DFT results

1. orthorhombic bismuth sulphide: DFT-LDA (remark: doubtful: the k-points may have missed a band edge, or a crossing of bands) computed minimum vertical band gap 1.335 eV [experimental value: Bi2S3 (Pnma): smallest direct gap 1.7 eV (electrodeposited film)]
2. Ag2Te (P63/mmc): PBEsol+D3 computed E_gap 0.00 eV [experimental value: Ag2Te (α, monoclinic, P21/c): band gap 0.1 eV]
3. half-Heusler TiPtSn (#216): DFT (PBEsol) v_L (polycrystal) 4.760 km/s, transverse acoustic velocity v_T in polycrystalline form 2.433 km/s, θ_D from the mean sound velocity 301.9 K
4. CdBiSbF8 (Cm): r2SCAN+D3(BJ) (remark: doubtful) unit cell dimension a 10.13 Å, cell length c 4.822 Å
5. CsF2 (#139): PET-OMAD-S (machine-learned potential) (remark: doubtful: the differences between the cells may be largely numerical noise or rounding; without LO-TO splitting) ω_max(Γ) 367 1/cm
6. chalcopyrite cadmium germanium diphosphide: r2SCAN meta-GGA unit cell dimension a 5.761 Å, cell length c 10.83 Å, ρ_calc 4.564 g/cc, average nearest-neighbor distance ⟨d_NN⟩ 2.393 Å, mean nearest-neighbour (NN) distance of germanium for a coordination number of 4 2.336 Å [experimental value: a = 5.741, c = 10.775 Å, density 4.48 g/cm³ (chalcopyrite)]
7. LiCd2GaTe4 (I-42m): optB88-vdW directionally averaged hole effective mass (harmonic mean) 0.261 mₑ
8. La2PdCuGe2 (#187): rev-vdW-DF2 (remark: doubtful: the pseudopotential, basis or grid may have caused an error) lowest ω_opt(Γ) (< 0 if imaginary) -78.93 1/cm
9. Rb2VCl3F (#71): r2SCAN+D3(BJ) (remark: not the ground state) cell volume per atom 24.7 Å3/atom
10. HgPtCl6 (C2/m), +1.5% uniaxial strain along [001]: r2SCAN+D3(BJ) (remark: without LO-TO splitting) ω_max(Γ) 336 1/cm
11. ScInAl2N4 (R-3m): SOGGA (remark: without LO-TO splitting) ω_max(Γ) 720 1/cm
12. Cu2InBSe4 (I-4): DFT (PBEsol) (remark: doubtful) total (electronic + ionic) dielectric constant 13.8
13. PtAl3 (#164): r2SCAN meta-GGA DOS near E_F (about ±0.2 eV) 0.329 states/eV per atom, avg. Fermi velocity v_F 7.075 10⁵ m/s, free-carrier plasma energy averaged over all directions 6.788 eV, intraband plasma energy for polarisation parallel to the basal plane 7.121 eV, direction-averaged ρλ 10.47 10⁻¹⁶ Ω m², basal-plane ρλ 10.09 10⁻¹⁶ Ω m²
14. Ca2Zn2SiAs (P-6m2): DFT (PBEsol) second-order elastic constant C33 56.58 GPa, second-order elastic constant C44 29.31 GPa, free-carrier plasma energy averaged over all directions 3.503 eV, intraband plasma energy for polarisation parallel to the basal plane 3.975 eV, ω_p ∥ c 2.287 eV, direction-averaged ρλ 18.38 10⁻¹⁶ Ω m²
15. Hf3W2 (R-3m), on the lattice of Ta3W2: HSE06 hybrid DFT lowest ω_opt(Γ) (< 0 if imaginary) 109.4 1/cm
16. SiC2N4 (#224), under an applied pressure of 3 GPa: DFT (PBEsol) lowest ω_opt(Γ) (< 0 if imaginary) -131.4 1/cm, average electronic part of the relative permittivity 2.621, static refractive index n(0) averaged over directions 1.619, n_e − n_o 0.000